Simulation summary

| formula | symmetry | system | expt. | theory | remark | result |
|---|---|---|---|---|---|---|
| delafossite cuprous ferrite | #166 | - | density = 5.41 g/cm³ (delafossite, natural mineral) | r2SCAN+rVV10 | - | crystal density 5.61 g/cm^3; ΔE vs. competing phases 41 meV/atom; energy of cohesion 4.93 eV per atom |
| InAl₃Se₆ | #7 | - | - | HSE06 | - | computed energy gap 2.37 eV |
| TiO2 | C2/m | - | TiO2 (anatase, I41/amd): smallest direct gap = 3.98 eV (experiment quoted from earlier work) | r2SCAN | - | computed smallest direct gap 3.49 eV |
| AcPaO₄ | #141 | - | - | r2SCAN | - | magnetic moment 0.00 μB/atom |
| MgRuSn4 | I4/mcm | - | volume = 21.21 Å³/atom (diffraction) | rev-vdW-DF2 | - | mean atomic volume 21.8 Å³/atom |
| Na₆Fe(SO₄)(OH)₆ | #146 | - | - | r2SCAN | the magnetic order is undecided | maximum local magnetic moment 3.95 Bohr magnetons; saturation magnetisation μ_0M_s 0.13 T |
| Rb₂IrCl₆ | #225 | - | formation enthalpy = -290.9 kcal/mol (298 K) | r2SCAN+rVV10 | - | formation energy per atom -1.52 eV per atom |
| Ni₂CdIn | #225 | - | - | r2SCAN | - | magnetic moment 0.00 μB/atom |
| CaMgMnBi₂ | #164 | - | - | r2SCAN | - | maximum local magnetic moment 4.36 Bohr magnetons; saturation magnetisation μ_0M_s 0.00 T; energy gain of the FM state over the most stable alternative spin configuration -183 meV per magnetic atom |
| MoO₃ (molybdenum trioxide) | #2 | - | - | r2SCAN+rVV10 | - | G 43 GPa; modulus of elasticity in tension 103 GPa |
| CaY₂Te₄ | #166 | - | - | r2SCAN+rVV10 | - | computed energy gap 1.37 eV |
| Ni3B4 | Immm | - | - | PBE | - | computed energy gap 0.00 eV |
| Eu3SnTeI6 | R3m | - | - | r2SCAN+rVV10 | - | maximum local magnetic moment 6.93 Bohr magnetons; saturation magnetisation μ_0M_s 0.56 T; energy gain of the FM state over the most stable alternative spin configuration 2 meV per magnetic atom |
| α-yttrium fluorosulfide | #129 | - | density = 4.79 g/cm³ (tetragonal PbFCl type, X-ray density) | r2SCAN | - | crystal density 4.78 g/cm^3; ΔE vs. competing phases -17 meV/atom; energy of cohesion 6.00 eV per atom |
| Ho₂SeS₂ | #5 | - | - | r2SCAN | - | crystal density 6.06 g/cm^3; ΔE vs. competing phases 33 meV/atom |
| Hg₂TeO₃ (mercury(I) tellurite) | #28 | - | - | r2SCAN+rVV10 | - | computed smallest direct gap 2.65 eV |
| Ba₂YAg₅S₆ | #12 | - | - | HSE06 | - | mean atomic volume 23.4 Å³/atom |
| RbK₂SmV₂O₈ | #164 | - | - | r2SCAN+rVV10 | 4f moments left out | magnetic moment 0.00 μB/atom |
| KCeO₂ | #166 | - | - | r2SCAN | - | maximum local magnetic moment 0.92 Bohr magnetons; saturation magnetisation μ_0M_s 0.16 T; energy gain of the FM state over the most stable alternative spin configuration 0.0 meV per magnetic atom |
| BaAg2Si2 | I4/mmm | no spin | - | r2SCAN | - | G 40 GPa; modulus of elasticity in tension 102 GPa |
| KMgBi | P4/nmm | - | - | r2SCAN | - | magnetic moment 0.00 μB/atom |
| VRu3H3 | P3m1 | - | - | r2SCAN | - | mean atomic volume 8.5 Å³/atom |
| A-site-ordered perovskite EuCu₃Mn₄O₁₂ | - | - | - | r2SCAN | - | mean atomic volume 9.5 Å³/atom |
| GdPtSn | #216 | compare: structure | - | RPBE | - | RPBE equilibrium volume 25.77 Å³/atom; ΔE_f (RPBE) -0.969 eV per atom; largest atomic magnetic moment calculated with the RPBE functional 7.03 Bohr magnetons |